r2SCAN+SOC run on K2NaYI6 (R3) (remark: doubtful) finished: me* = 2.93 m_0
BEEF-vdW run on orthorhombic Cu₂In₄SbPSe₄ (C222, #21) finished: compression modulus = 46 GPa
DFT (PBEsol) run on tetragonal HfZrCu₂ (P4mm, #99) finished: E_f = -0.1 eV atom⁻¹
rev-vdW-DF2 run on trigonal La₂Rh (P-3m1, #164) finished: E_f = -0.5 eV atom⁻¹
DFT (PBEsol) run on rhombohedral MnCo₃ (R-3m, #166), cell parameters taken from RuCo₃ (remark: doubtful) finished: density of states within about 0.2 eV of the Fermi energy = 1.605 states/eV per atom, mean Fermi velocity ⟨vF⟩ = 2.672 10⁵ m/s, spin polarization near EF = -31.71 %, maximum local spin moment = 1.655 Bohr magnetons; vs expt.: unstrained Co0.75Mn0.25 (alloy, Fm-3m): ordered moment 0.6 μB (for Co, average moment)
hybrid DFT (HSE06) run on hexagonal Ti₄ZnInN₂ (P-6m2, #187) finished: calculated bandgap energy = 0.0 eV
DFT (r2SCAN) run on tetragonal In₄GaP₄As (I-4m2, #119) finished: calculated bandgap energy = 0.9 eV
DFT (PBEsol) run on rhombohedral perovskite LaAlO₃, (0001)-plane biaxial strain: -4.5%, cell clamped out of plane (remark: without LO-TO splitting) finished: maximum zone-center phonon frequency (no LO-TO splitting) = 871 cm⁻¹
WC run on rhombohedral AlBP₂ (R3m, #160), -1% axial strain in the [0001] direction finished: calculated bandgap energy = 0.6 eV
PET-OMat-S (machine-learned potential) run on rhombohedral MgLa₂SiO₆ (R-3, #148) finished: elastic constant C44 = 97.32 GPa, Poisson's ratio (Hill) = 0.245, longitudinal sound velocity vl (polycrystalline) = 6.818 km/s, transverse wave speed cT in a polycrystalline solid = 3.961 km/s, Debye temperature from elastic constants = 582.5 K
DFT (PBEsol) run on tetragonal Sr₅OSe₄ (I4/mmm, #139), at 1 GPa finished: mean atomic volume = 27 Å³ per atom
DFT (PBEsol) run on beta-HfMo₂O₈, -1.5% axial strain in the [100] direction finished: E_strain = 0.832 meV/atom, σ (uniaxial, tension positive) = -1.323 GPa
r2SCAN+SOC run on monoclinic Ru₆Zn₄SiGe (C2/m, #12) finished: mean atomic volume = 13 Å³ per atom
DFT (PBEsol) run on CoAuCu (P3m1), +3% biaxial strain in the (11-20) plane finished: lowest zone-center optical phonon frequency (negative if imaginary) = 64.25 cm⁻¹
SevenNet-l3i5 (machine-learned potential) run on BaSrCaRuO6 (I-4) finished: mean atomic volume = 15 Å³ per atom
hybrid DFT (HSE06) run on orthorhombic TeO₃ (Pnna, #52) finished: calculated lowest direct band-gap energy E_dir = 3.288 eV
PET-MAD-S 1.6 (machine-learned potential) run on orthorhombic Ba₂Cd₂Cu₄ZnHg (C222, #21) finished: shear modulus (VRH average) = 16.16 GPa, E_Hill = 43.97 GPa, ω_max(Γ) of the simulation cell = 163.9 cm⁻¹, formation energy referenced to the I-4m2 phases of BaCdCu₂Zn and BaCdCu₂Hg = -3.004 meV/atom, Poisson's ratio (Hill) = 0.361, longitudinal sound velocity vl (polycrystalline) = 3.119 km/s
DFT (PBEsol) run on TaV5N3 (Cm) finished: E_f = -1.1 eV atom⁻¹
Stillinger-Weber (force field) run on orthorhombic Cd₃ZnTe₄ (Amm2, #38) finished: mean atomic volume = 32 Å³ per atom
optB86b-vdW run on rhombohedral Ga₂S₂Te (R3m, #160), cell parameters taken from Sb₂S₂Te finished: calculated bandgap energy = 0.0 eV
MACE-MPA-0 (machine-learned potential) run on tetragonal TaW₄ (I4/m, #87) (remark: without LO-TO splitting) finished: maximum zone-center phonon frequency (no LO-TO splitting) = 199 cm⁻¹
DFT (r2SCAN) run on InGa2AlSb4 (P-42m), -1% biaxial strain in the (001) plane finished: mean atomic volume = 30 Å³ per atom
DFT (r2SCAN) run on monoclinic In₃AlSb₄ (Pm, #6) finished: lowest zone-center optical phonon frequency (negative if imaginary) = 32.92 cm⁻¹
DFT (r2SCAN) run on rhombohedral Rb₂K₂BeAsP (R3m, #160), -1% axial strain in the [11-20] direction finished: mean atomic volume = 35 Å³ per atom